According to PBE+D3(BJ), a vanadium dopant on a Mo site (site 2 of 2) in WMoS2Se2 (space group Pm) (1 in 4) (remark: doubtful) has a calculated largest energy gap near the Fermi level of 0.572 eV. As measured, WMoS2Se2 (alloy, P63/mmc) has an optical gap of 1.74 eV (nanostructure, UV-Vis absorbance).

According to r²SCAN, the neutral O self-interstitial in GeSiO4 (space group P21/c) (36-atom cell) has a calculated largest energy gap near the Fermi level of 3.804 eV and a calculated electronic gap between occupied and empty levels of 3.804 eV.

At the LDA level, a neutral As-on-In antisite (next to 3 As and 1 P) in In2Al3P2As3 (space group Cm) (30-atom cell) shows a calculated largest energy gap near the Fermi level of 0.392 eV and a calculated electronic gap between occupied and empty levels of 0.392 eV.

At the PBE0@PBE level, Mg2GaAl3O8 (space group Cm) shows a calculated largest energy gap near the Fermi level of 5.856 eV and a calculated electronic gap between occupied and empty levels of 5.856 eV.

At the HSE06 level, Zn substituting for Ga in GaAl3O6 (space group R3) (1 in 4) shows a calculated largest energy gap near the Fermi level of 6.086 eV, a calculated electronic gap between occupied and empty levels of 0.000 eV, a cell spin magnetic moment of 1 μB and a maximum local spin moment of 0.109 μB. In the lab, GaAl3O6 (alloy, R-3c) shows a band gap of 7.88 eV (film, XPS energy-loss onset).

At the r2SCAN+D4 level, neutral C on the Si site in SiC (space group I-4m2) (under +1% of biaxial strain in the (001) plane, 32-atom cell) shows a calculated largest energy gap near the Fermi level of 1.551 eV and a calculated electronic gap between occupied and empty levels of 1.551 eV. When undoped SiC (8-layer polytype, P63mc) is measured, the band gap is 2.8 eV (optical).

At the PBEsol level, a Zn dopant on an Al site in InAlO3 (space group R3c) (1 in 8) shows a calculated largest energy gap near the Fermi level of 2.228 eV and a calculated electronic gap between occupied and empty levels of 0.000 eV.

At the PBE level, the neutral O self-interstitial in β-Lu2Si2O7 (33-atom cell) shows a calculated largest energy gap near the Fermi level of 4.082 eV and a calculated electronic gap between occupied and empty levels of 4.082 eV. Measurements on undoped Lu2Si2O7 (C2/m) find an optical gap of 7.15 eV (10 K, exciton peak in synchrotron VUV luminescence excitation).

According to PBE0, Sc2InN3 (space group I4/mmm) has a calculated largest energy gap near the Fermi level of 2.337 eV and a calculated electronic gap between occupied and empty levels of 2.337 eV.

According to PBE+D3, AgPS3 (space group C2/m) has a calculated largest energy gap near the Fermi level of 1.136 eV and a calculated electronic gap between occupied and empty levels of 1.136 eV.

At the HSE06@PBE level, a Se dopant on an O site (site 4 of 4) in MgZn3O4 (space group P3m1) (1 in 16) shows a calculated largest energy gap near the Fermi level of 1.707 eV and a calculated electronic gap between occupied and empty levels of 1.707 eV. As measured, MgZn3O4 (alloy, P63mc) has a band gap of 3.83 eV (film, optical absorption).

At the r²SCAN level, neutral Mg on the Si site in chalcopyrite MgSiN2 (space group I-42d) (32-atom cell) shows a calculated largest energy gap near the Fermi level of 3.754 eV and a calculated electronic gap between occupied and empty levels of 0.000 eV. In experiments on undoped MgSiN2 (wurtzite-type superstructure, orthorhombic, Pna21), the band gap is 5.6 eV (powder, X-ray absorption and emission spectroscopy).

According to AM05, a N dopant on an O site (site 8 of 10) in Ta3NbO10 (space group Pm) (10% N) (remark: doubtful: the moment doesn't fit the electron count, so bands are partly filled on this k-mesh) has a calculated largest energy gap near the Fermi level of 0.951 eV and a calculated electronic gap between occupied and empty levels of 0.000 eV.

At the LAK level, a neutral Al-on-Sc antisite in Sc2AlGaN4 (space group P4/mmm) (32-atom cell) shows a calculated largest energy gap near the Fermi level of 0.958 eV and a calculated electronic gap between occupied and empty levels of 0.958 eV.

According to PBEsol, Mg2SSe (space group P-4m2) has a calculated largest energy gap near the Fermi level of 2.565 eV and a calculated electronic gap between occupied and empty levels of 2.565 eV.

According to HSE06@PBE, SiGe3N4O2 (space group P1) has a calculated largest energy gap near the Fermi level of 4.613 eV and a calculated electronic gap between occupied and empty levels of 4.613 eV.

According to LDA, Si substituting for Ga (site 2 of 2) in GaAl2As3 (space group P3m1) (1 in 8) has a calculated largest energy gap near the Fermi level of 0.487 eV and a calculated electronic gap between occupied and empty levels of 0.000 eV.

According to PBEsol+D3, HgZn4S5 (space group Cm) has a calculated largest energy gap near the Fermi level of 1.024 eV and a calculated electronic gap between occupied and empty levels of 1.024 eV.

At the HSE06+D3(BJ) level, a neutral Al vacancy (next to 1 As and 3 P) in Al2PAs (space group R3m) (28-atom cell) shows a calculated largest energy gap near the Fermi level of 1.316 eV, a calculated electronic gap between occupied and empty levels of 0.534 eV, a cell spin magnetic moment of 2.999 μB and a maximum local spin moment of 0.294 μB.

At the PBEsol+D3(BJ) level, a S dopant on a N site in CsLaNF (space group R3m) (1 in 7) shows a calculated largest energy gap near the Fermi level of 1.558 eV and a calculated electronic gap between occupied and empty levels of 0.000 eV.

According to PBEsol, an Al dopant on a Pb site in PbFe2SnO6 (space group R3) (1 in 4) (remark: doubtful) has a calculated largest energy gap near the Fermi level of 0.255 eV and a calculated electronic gap between occupied and empty levels of 0.000 eV.

According to PBE, InP has a calculated largest energy gap near the Fermi level of 0.442 eV and a calculated electronic gap between occupied and empty levels of 0.442 eV. Experiment gives it a band gap of 1.35 eV (cubic (-43m)).

According to r²SCAN, a Pb dopant on a Ba site in Ba3W2O9 (space group R-3c) (1 in 6) has a calculated largest energy gap near the Fermi level of 3.793 eV and a calculated electronic gap between occupied and empty levels of 3.793 eV.

According to HSE06@PBE, CdGeO3 (space group R-3c) has a calculated largest energy gap near the Fermi level of 2.740 eV and a calculated electronic gap between occupied and empty levels of 2.740 eV.

According to HSEsol, a Sn dopant on a Ga site in Al3GaN4 (space group Pm-3m) (1 in 4) (remark: doubtful: the moment doesn't fit the electron count, so bands are partly filled on this k-mesh) has a calculated largest energy gap near the Fermi level of 2.292 eV, a calculated electronic gap between occupied and empty levels of 0.000 eV, a cell spin magnetic moment of 0.737 μB and a maximum local spin moment of 0.245 μB. When Al0.75Ga0.25N (alloy, wurtzite, P63mc) is measured, the band gap is 5.25 eV (film, 300 K, deep-UV photoluminescence).

At the rSCAN level, Zn3S2Se (space group P3m1) shows a calculated largest energy gap near the Fermi level of 2.134 eV and a calculated electronic gap between occupied and empty levels of 2.134 eV.

According to PBE0, ZrO2 (space group P42/nmc) has a calculated largest energy gap near the Fermi level of 6.446 eV and a calculated electronic gap between occupied and empty levels of 6.446 eV. In experiments on it, the band gap is 5.8 eV (tetragonal).

According to PBE, Y2Sc3In2N7 (space group Imm2) has a calculated largest energy gap near the Fermi level of 0.989 eV and a calculated electronic gap between occupied and empty levels of 0.989 eV.

At the r²SCAN level, Ge5Si (space group P3m1) shows a calculated largest energy gap near the Fermi level of 0.641 eV and a calculated electronic gap between occupied and empty levels of 0.641 eV.

At the HSE06 level, a Zn dopant on a Fe site in calcite-type FeBO3 (1 in 8) shows a calculated largest energy gap near the Fermi level of 2.942 eV, a calculated electronic gap between occupied and empty levels of 0.000 eV, a cell spin magnetic moment of 4 μB and a maximum local spin moment of 4.255 μB.

According to HSE06@PBE, W4SeS7 (space group Cm) has a calculated largest energy gap near the Fermi level of 1.471 eV and a calculated electronic gap between occupied and empty levels of 1.471 eV.

According to HSE06@PBE, Sn substituting for Si (site 1 of 6) in Ge5Si3 (space group P3m1) (1 in 18) has a calculated largest energy gap near the Fermi level of 0.734 eV and a calculated electronic gap between occupied and empty levels of 0.734 eV.